## Yb-211 (BaYb₂CuO₅)
PBE0 results
net spin moment: 0.00 μB per atom

## LiCrGe₂O₆ pyroxene
PBE+D3 results
remark: in its own antiferromagnetic order
net spin moment: 0.00 μB per atom

## skutterudite CeOs₄P₁₂
LAK results
remark: in its own antiferromagnetic order
net spin moment: 0.00 μB per atom

## C14 TiCr₂ (space group No. 194)
OFR2 results
net spin moment: 0.00 μB per atom

## C15 HfV₂ (space group No. 227)
HSE06 results
remark: in its own antiferromagnetic order
net spin moment: 0.00 μB per atom

## TiOCl (titanium(III) oxide chloride) (space group No. 59)
r2SCAN+D4 results
remark: in its own antiferromagnetic order
net spin moment: 0.00 μB per atom

## Ti₂Ga (space group No. 194)
BEEF-vdW results
net spin moment: 0.00 μB per atom

## monoclinic molybdenum(IV) oxide
optB88-vdW results
net spin moment: 0.00 μB per atom

## ilmenite-type manganese(II) titanate
rVV10 results
remark: in its own antiferromagnetic order
net spin moment: 0.00 μB per atom

## CuHg(SeO₃)₂ (space group No. 14)
r2SCAN results
remark: in its own antiferromagnetic order
net spin moment: 0.00 μB per atom

## spinel CdCr2Se4 (space group Fd-3m)
LDA results
net spin moment: 0.86 μB per atom
expt.: saturation moment per atom = 0.857 μB (extrapolated to 0 K)

## gamma-tungsten oxide (W₁₈O₄₉)
BLYP results
net spin moment: 0.00 μB per atom

## EuZn2P2 (space group P-3m1)
AM05 results
net spin moment: 1.40 μB per atom
expt.: saturation moment per atom = 1.36 μB (trigonal CaAl2Si2-type, single crystal, 2 K, SQUID magnetisation isotherm)